formula	symmetry	system	theory	cell volume per atom [A^3/atom]	experiment
ZnS	P63/mmc	-	PET-MAD-S 1.6 (machine-learned potential)	16.4	ZnS (16-layer polytype, P63mc): volume = 19.78 Å³/atom (diffraction)
monoclinic HfO6RuSr2	C2/m, monoclinic	-	r²SCAN	12.9	-
RuPtPdNi	Pmmm	-	GGA-PBEsol	13.4	-
orthorhombic HfO8TiZr2	C222, orthorhombic	+1% (001) biaxial strain	r²SCAN	13.6	-
C15 V2Zr	-	-	r2SCAN+rVV10	16.3	volume = 17.09 Å³/atom (diffraction)
Bi2RuFeO6	R3	-	MACE-MPA-0 (machine-learned potential)	13.0	-
monoclinic B4Fe3Ni	Pm, monoclinic	-	GGA-PBEsol	7.7	-
rhombohedral GaInMn2Ni4	R-3m, rhombohedral	-3.6% uniaxial deformation along [1-100]	PET-OMat-S (machine-learned potential)	12.9	-
monoclinic CuInO	C2/c, monoclinic	under an applied pressure of 8 GPa	GGA-PBEsol	15.3	-
ReO3-type tungstia	-	-	WC	13.8	WO3 (P21/c): volume = 13.24 Å³/atom (diffraction)
tetragonal ordered Zr0.5Ti0.5O2	P-4m2, tetragonal	-	r²SCAN	10.6	-
trigonal magnesium germanium nitride	P3m1, trigonal	+1% (0001) biaxial strain	MACE-MPA-0 (machine-learned potential)	12.7	-
cubic lithium fluoride	Fm-3m, cubic	under an applied pressure of 6 GPa	PBE+D4	7.8	LiF (Fm-3m) at ambient pressure: volume = 8.17 Å³/atom (diffraction)
CaCuO2	P4/mmm	-	GGA-PBE	12.1	-
trigonal C2SiV	P3m1, trigonal	-	AM05	10.9	-
monoclinic Ge4WZr	P2, monoclinic	-	PET-MAD-S 1.6 (machine-learned potential)	16.4	-
tetragonal iron trigallide	P4_2/mnm, tetragonal	-	r²SCAN	15.5	volume = 16.12 Å³/atom (diffraction)
monoclinic GeSi3TiV	C2, monoclinic	+1.6% uniaxial deformation along [001]	GGA-PBE	14.1	-
LiLaZn4Ge4	P4mm	-	PET-OMAD-S (machine-learned potential)	18.7	-
fcc calcium metal	-	-	GGA-PBE	42.2	volume = 43.93 Å³/atom (298 K, diffraction)
monoclinic Ta2TiW3	P2/m, monoclinic	+1.2% (100) biaxial strain	r²SCAN	16.8	-
orthorhombic ordered Ta0.5Nb0.5O2	Pmmm, orthorhombic	-	GGA-PBEsol	11.6	-
orthorhombic hafnium(IV) silicate	Cmmm, orthorhombic	+1.2% (100) biaxial strain	PET-MAD-S 1.6 (machine-learned potential)	10.3	unstrained HfSiO4 (I41/amd): volume = 10.73 Å³/atom (diffraction)
tetragonal Co2NiSi6	I4/mmm, tetragonal	+2% uniaxial deformation along [110]	GFN1-xTB (tight binding)	14.0	-